Calculated properties

PBE+rVV10L predicts that SiGe (11-20) (P3m1) (7.9 Å film, hydrogen-capped) has an ionization potential of 4.63 eV. PBEsol gives Sr2N (distrontium nitride) (R-3m) a cell volume per atom of 28.6 Å³/atom. r²SCAN+D3(BJ) gives the (11-20) face of ScAlO3 (scandium orthoaluminate) (R3c) (7.7 Å film) a conduction band minimum below the vacuum level of 2.51 eV. WC predicts that a neutral missing Ni atom in O1-nickel(IV) oxide (P-3m1) (27-atom cell) has a cell spin magnetic moment of 4 μ_B and a max. atomic spin moment m_s of 0.519 μ_B. r2SCAN predicts that a P atom occupying a S lattice site (site 1 of 3) in NbMoS3Se (P3m1) (1 in 12) (remark: doubtful: the cells may differ in a second way, such as a distortion that only some of them made, so their differences needn't come from the stated change) has a near-Fermi-level density of states (DOS, window half-width ≈ 0.4 eV) of 0.407 states/eV per atom. r2SCAN gives a vanadium atom occupying a Mo lattice site (site 2 of 2) in TiMoN2 (P3m1) (1 in 8) a cell parameter a of 2.868 Å, a c-axis lattice parameter of 11.01 Å, an average of the 6 shortest interatomic distances from the doping site of 2.155 Å and a per-atom volume change ΔV/V_0 of -0.750 %. PBEsol predicts that InGaPSb (P3m1) has a cell parameter a of 4.199 Å, a c-axis lattice parameter of 7.068 Å, a ρ_calc of 5.190 g cm⁻³, an average nearest-neighbor distance ⟨d_NN⟩ of 2.551 Å and a minimum interatomic distance of 2.504 Å. Measurements on Si (Fd-3m) find a volume of 20.02 Å³/atom (diffraction). GFN1-xTB (tight binding) predicts that Si (elemental silicon) has a cell volume per atom of 22.0 Å³/atom. LDA predicts that the (001) surface of Nb3Au2 (I4/mmm) (15.1 Å film) has a vacuum work function of 5.12 eV. r2SCAN predicts that SrGaSiH (P3m1) has a theoretical minimum direct band gap of 1.462 eV. PBE gives Co3Pd2 (110) (I4/mmm) (7.4 Å film) (remark: doubtful: it includes the strain energy of another functional's geometry) a surface energy per unit area of 1.95 J m⁻². In the lab, AlN (P63mc) shows an ionisation energy of 9.5 eV (air-exposed epitaxial film, unchanged after sputter and anneal, synchrotron ARUPS). HSE06@PBE gives layered hexagonal aluminium nitride (0001) (10.4 Å film) an ionization potential of 6.20 eV. In experiments on BN (hexagonal (h-BN), P63/mmc), the smallest direct gap is 6.4 eV (film, 300 K, photocurrent spectroscopy). PBE0@PBE predicts that zinc-blende boron nitride has a theoretical minimum direct band gap of 11.28 eV. PBEsol gives PbGe7 (P3m1) a near-Fermi-level density of states (DOS, window half-width ≈ 0.4 eV) of 0.153 states/eV per atom. Measurements on SnO2 (P42/mnm) find an ionisation energy of 8.6 eV. PBE predicts that alpha-PbO2-type stannic oxide (100) (Pbcn) (7.1 Å film) has an ionization potential of 7.76 eV. LDA predicts that NiAs-type chromium(II) telluride (10-10) (P6_3/mmc) (3.5 Å film) (remark: doubtful: it includes the strain energy of another functional's geometry) has a surface energy per unit area of 0.72 J m⁻². PBE predicts that the (11-20) surface of ScAlCTe (R3m) (7.6 Å film) has a conduction band minimum below the vacuum level of 3.48 eV. PBE gives the (001) face of MnTe2 (manganese ditelluride) (Fd-3m) (10.9 Å film) a vacuum work function of 4.91 eV. As measured, bulk ScC (Fm-3m) has a band gap of 0 eV (a metal, no gap). BLYP predicts that rock-salt scandium monocarbide (001) (4.6 Å film) has a theoretical E_g of 0.00 eV. PBEsol+U gives the (0001) surface of ilmenite NiTiO3 (R-3) (18.4 Å film) a conduction band minimum below the vacuum level of 6.67 eV. SevenNet-l3i5+D3(BJ) (machine-learned potential) gives a neutral missing Ti atom in rutile titania (P4_2/mnm) (24-atom cell, O-rich) a formation energy of 5.55 eV. r2SCAN predicts that GaScSb2SeTe5 (Pm) (remark: doubtful: it includes the strain energy of another functional's geometry) has a formation energy per atom of -0.52 eV atom⁻¹. PBE+D3(BJ) gives a neutral N vacancy (next to 1 Hf and 3 Zr) in HfZrN2Cl2 (R3m) (24-atom cell) (remark: doubtful) a cell spin magnetic moment of 0.114 μ_B and a max. atomic spin moment m_s of 0.015 μ_B. Experimentally, GaN (P63mc) has an electron affinity of 4.11 eV. PBE gives zinc-blende gallium(III) nitride (110) (F-43m) (9.5 Å film) a conduction band minimum below the vacuum level of 3.97 eV. PBEsol predicts that the (010) face of ZrCoH3 (zirconium cobalt trihydride) (Cmcm) (10.3 Å film) has a near-Fermi-level density of states (DOS, window half-width ≈ 0.2 eV) of 0.538 states/eV per atom. r2SCAN predicts that a neutral native Ru interstitial in face-centered cubic ruthenium metal (36-atom cell, from the pure elements) has a formation energy of 5.88 eV. PBEsol gives Li4Zn4As3P (P-43m) a cell volume per atom of 16.5 Å³/atom. PBE predicts that the (100) surface of In4AlP5 (I-4) (4.6 Å film) has a surface energy per unit area of 0.90 J m⁻². PBE+D4 gives a neutral Mg-on-Cd antisite in Mg2CdZnO4 (P4/mmm) (32-atom cell, from the pure elements) a formation energy of -4.56 eV. MEAM (force field) gives Mn2Fe3 (C2/m) a cell volume per atom of 12.0 Å³/atom. PBEsol predicts that Mg4AlSb (11-20) (R-3m) (7.0 Å film) has a near-Fermi-level density of states (DOS, window half-width ≈ 0.2 eV) of 0.461 states/eV per atom. r2SCAN gives InGaN2 (010) (R-3m) (6.4 Å film) a surface energy per unit area of 1.51 J m⁻².